Crystal  Space group  System  Functional  Remark  Result  observed
cubic perovskite KNbO3  -  -  DFT-r2SCAN  doubtful  effective mass of electrons 0.42 m_0  -
Mg2SnSe6O  -  ultrathin sheet  r²SCAN+D3(BJ)  doubtful  electron affinity 4.61 eV  -
BiRuLa2O6  R3  -  PET-OMat-S (machine-learned potential)  doubtful: the cell's symmetry or starting geometry may have kept it from a lower structure  volume per atom 15.1 Å^3/atom  -
Pb2NiN2  I4/mmm  -  RPBE  -  calculated bandgap energy 0.00 eV  -
c-Na3SbS4  -  uniaxially strained by +2% along [111]  HSE06@PBE  -  calculated bandgap energy 2.96 eV  -
HfAu2  I4/mmm  -  DFT-PBE  -  density of electronic states g(E) within roughly 0.2 eV on either side of the Fermi level 0.514 states/eV per atom; mean magnitude of the group velocity on the Fermi surface 3.064 10⁵ m/s  -
Ca2AgSn  Amm2  under biaxial strain of +1.2% in the (100) plane  revPBE  -  volume per atom 29.8 Å^3/atom  -
Ga5P2As3  Cm  uniaxially strained by +4.5% along [100]  GFN1-xTB (tight binding)  -  volume per atom 23.9 Å^3/atom  -
InGa2Sb3  P3m1  -  DFT (LDA)  -  bulk modulus B 51 GPa  -
TlGa3AlP5  R3m  -  GFN1-xTB (tight binding)  -  volume per atom 23.9 Å^3/atom  -
Ga3Al2InN3P3  P31m  -  DFT-PBE  without LO-TO splitting  top zone-centre optical mode 542 cm-1  -
bcc Li  -  -  DFT-PBEsol  -  density of electronic states g(E) within roughly 0.2 eV on either side of the Fermi level 0.481 states/eV per atom; mean magnitude of the group velocity on the Fermi surface 8.341 10⁵ m/s; Hill-averaged shear modulus GH 4.16 GPa; Young's modulus (Voigt–Reuss–Hill average) 11.32 GPa; elastic modulus C11 14.45 GPa; elastic modulus C12 13.02 GPa  shear modulus 2.83 GPa (acoustic pulse-echo), Young's modulus 11.47 GPa (bcc, 83 K), C11 13.1 GPa (single crystal, 300 K, adiabatic), C12 11.4 GPa (bcc, 298 K)
In2NP  P3m1  +1.6% [1-100] uniaxial strain, lateral dimensions fixed  DFT-PBEsol  -  average nearest-neighbor distance 2.273 Å; shortest P–X distance (X in the first shell) 2.465 Å; d_max from P to its first coordination shell 2.561 Å  -
FeB  Pnma  -  MS2  -  calculated bandgap energy 0.00 eV  band gap 0 eV (a metal, no gap)
HfMoN2  P-3m1  -4.5% biaxial strain in the (0001) plane  DFT-PBE  -  volume per atom 10.3 Å^3/atom  -
InHF2  P4/mmm  -0.8% biaxial strain in the (001) plane  DFT-PBE  -  effective mass of electrons 0.29 m_0  -